When Ga4P3As (Pmm2) is calculated with GFN1-xTB (tight binding), the mean atomic volume is 22.8 Å³/atom.

When tetragonal PtCu₂O₄ (#88) is calculated with r²SCAN, the mean atomic volume is 10.7 Å³/atom.

When monoclinic HfSnPt₂S₈ (#12) is calculated with GGA-PBE, the mean atomic volume is 22.3 Å³/atom.

When TeSe (C2) (C2 order with 100% unlike pairs) is calculated with GGA-PBEsol, the mean atomic volume is 27.9 Å³/atom.

We ran PET-OMat-S (machine-learned potential) on rhombohedral LiMnS₂ (#166) ((10-10) in-plane biaxial strain of -1.5%) (remark: not the ground state) and found that its mean atomic volume is 16.4 Å³/atom.

We ran WC on SnGe3 (P-4m2) and found that its mean atomic volume is 25.7 Å³/atom.

When GaAl3P3As (Cm) (+2% biaxial strain in the (001) plane) is calculated with GFN1-xTB (tight binding), the mean atomic volume is 22.2 Å³/atom.

We ran PET-OMAD-S (machine-learned potential) on orthorhombic In₂Al₂AsSb₃ (#25) ((100) in-plane biaxial strain of +1.6%) and found that its mean atomic volume is 30.7 Å³/atom.

We ran PET-MAD-S 1.6 (machine-learned potential) on trigonal TaWMo₂P₄ (#156) (remark: doubtful: it relaxed to a cell whose proportions differ from the given one's by over 8%) and found that its mean atomic volume is 17.1 Å³/atom.

In experiments on unstrained DyTaO4 (P2/c), the volume is 12.36 Å³/atom (diffraction). We ran GGA-PBEsol on DyTaO4 (P2/c) (+1% biaxial strain in the (010) plane) and found that its mean atomic volume is 12.3 Å³/atom.

We ran GGA-PBEsol on orthorhombic HfSnO₄ (#65) (uniaxial [010] strain of +1%) and found that its mean atomic volume is 12.4 Å³/atom.

We ran PBE+D3(BJ) on tetragonal TiOS (#115) and found that its mean atomic volume is 17.4 Å³/atom.

We ran PET-MAD-S 1.6 (machine-learned potential) on tetragonal Sr₂TiSnO₆ (#123) and found that its mean atomic volume is 12.7 Å³/atom.

When tetragonal BaSrZr₂O₆ (#123) is calculated with PET-OMat-S (machine-learned potential), the mean atomic volume is 14.9 Å³/atom.

When Zr2GeSiO8 (P3m1) is calculated with GGA-PBEsol, the mean atomic volume is 23.8 Å³/atom.

When tetragonal MoCu₂Al (#123) is calculated with MACE-MPA-0 (machine-learned potential), the mean atomic volume is 13.3 Å³/atom.